Calculated properties

Compound; Space group; Theory; Atomic volume [Å3/atom]; experiment
Hf3Zr2N4; C2/m; r²SCAN; 13.1; -
Sr₈O₇; Fm-3m; r2SCAN+rVV10; 18.7; -
MoHgO₄; P2/c; r2SCAN+U; 13.0; MoHgO4 (C2/c): volume 13.58 Å³/atom (diffraction)
Sb₈O₁₁; P3m1; r2SCAN+rVV10; 18.1; -